First-principles data

Calculations on LaMnGa in Amm2 with r²SCAN yield a volume per atom of 23.5 Å³/atom. Calculations on SnBiAsTe in R3m with rev-vdW-DF2 yield a volume per atom of 30.1 Å³/atom. Calculations on HfTaN2 in R-3m with r²SCAN yield a volume per atom of 11.1 Å³/atom. Calculations on orthorhombic perovskite potassium calcium trichloride with r²SCAN yield a volume per atom of 28.6 Å³/atom. Calculations on Cs3Cr2H3F6 in Cm with r2SCAN+rVV10 yield a volume per atom of 17.7 Å³/atom. Calculations on YbB2 (ytterbium diboride) in P6/mmm with r²SCAN yield a volume per atom of 11.6 Å³/atom. In the lab, it shows a volume of 11.38 Å³/atom (diffraction). Calculations on Pa3UN6 in P3m1 with GGA-PBE yield a volume per atom of 14.3 Å³/atom. With r2SCANh, we obtain for CuAl2PN4 in I-4 a volume per atom of 9.9 Å³/atom.